DFT results

| Crystal | Space group | System | Functional | Remark | Result | measured |
|---|---|---|---|---|---|---|
| Sn2Si4C5Ge | No. 6 | ε_[100] = +1.2%, uniaxial | PBEsol | - | V/N 13.3 Å³/atom | - |
| ilmenite-type MnSnO3 | No. 148 | (0001) biaxial strain, ε = -3% | rigid-ion Morse (force field) | - | V/N 11.7 Å³/atom | unstrained MnSnO3 (R-3): volume = 12.02 Å³/atom (diffraction) |
| In3Ag5S4 | No. 8 | - | PBEsol | - | lowest Γ-point phonon frequency excluding acoustic modes (imaginary reported as negative) -42.37 cm-1 | - |
| ilmenite-type MgSnO3 | - | - | rigid-ion Morse (force field) | - | V/N 11.5 Å³/atom | - |
| Cd5S3Se2 | Cm | +1.5% biaxial strain in the (001) plane | PET-OMAD-S (machine-learned potential) | - | V/N 26.3 Å³/atom | - |
| Hf2Zr2S3Se5 | No. 156 | (0001) in-plane biaxial strain of +3%, no out-of-plane cell relaxation | LDA | - | hole effective mass mh* harmonically averaged over directions 0.563 m0; strain energy 19.60 meV per atom; mean in-plane stress σ∥ (positive = tensile) 4.307 GPa | - |
| MoTaSe4 | - | nanosheet | r2SCAN | doubtful: it includes the strain energy of another functional's geometry | formation energy per atom -0.81 eV/atom | - |
| Ga3AlN4 | P3m1 | -1.2% biaxial strain in the (10-10) plane | PET-OMat-S (machine-learned potential) | - | V/N 11.3 Å³/atom | - |
| MgMnSSe | No. 25 | - | LDA | not the ground state | average electron effective mass 1.34 m0 | - |
| TaNbN | P3m1 | - | PBEsol | - | calculated band-gap energy 0.00 eV | - |
| rutile VO2 | No. 136 | - | LDA | - | V/N 9.3 Å³/atom | volume = 9.77 Å³/atom (diffraction) |
| Sc2Mn12GaGe11 | No. 187 | - | PBE | - | a 5.121 angstrom; c 16.25 angstrom | - |
| In9Ga3Se6TeS5 | No. 157 | (0001) biaxial strain, ε = -2% | PBEsol+D3(BJ) | - | average electron effective mass 0.12 m0 | - |
| CoNi4Si10 | No. 87 | - | PET-OMat-S (machine-learned potential) | - | lowest Γ-point phonon frequency excluding acoustic modes (imaginary reported as negative) 161.8 cm-1 | - |
| Sr2MnCoO6 | No. 225 | - | optB88-vdW | - | near-Fermi-level density of states (DOS, window half-width ≈ 0.2 eV) 0.764 states/eV per atom; degree of spin polarisation around EF -12.73 %; maximum local spin moment 2.624 μB | - |
| Zr2NbN3 | No. 187 | - | PBE | - | near-Fermi-level density of states (DOS, window half-width ≈ 0.2 eV) 0.585 states/eV per atom | - |
| InGaAlP3 | Cm | - | MACE-MPA-0 (machine-learned potential) | - | formation energy per atom -0.41 eV/atom | - |
| ScInSn | F-43m | on the lattice of ScAuSn | r2SCAN | - | near-Fermi-level density of states (DOS, window half-width ≈ 0.2 eV) 0.780 states/eV per atom; mean carrier speed at the Fermi energy 4.327 10⁵ m/s; single-crystal elastic constant C11 104.7 GPa; single-crystal elastic constant C12 103.9 GPa; single-crystal elastic constant C44 -26.52 GPa | - |
| RuFe3Si4 | R3 | +1% biaxial strain in the (0001) plane | PET-OMat-S (machine-learned potential) | - | V/N 11.8 Å³/atom | - |
| Al4AsP3 | No. 215 | (111) biaxial strain, ε = -0.75% | PBE0 | - | calculated band-gap energy 2.62 eV | - |
| W3MoS8 | No. 187 | - | rVV10 | - | average electron effective mass 0.72 m0 | - |
| GaAlN2 | No. 160 | - | PBEsol | - | single-crystal elastic constant C33 414.3 GPa; single-crystal elastic constant C44 95.11 GPa | - |
| Ba2PbO4 | No. 55 | lattice fixed to that of Sr2PbO4 | HSE06@PBE | - | calculated band-gap energy 2.75 eV | unstrained Ba2PbO4 (tetragonal, I4/mmm): band gap = 1.7 eV (powder) |
| TlInS2-II | - | shear strain of +4.5% between the [0001] and [11-20] directions | PBE | - | calculated band-gap energy 0.43 eV | unstrained TlInS2 (monoclinic layered, C2/c): band gap = 2.23 eV (300 K, optical measurements) |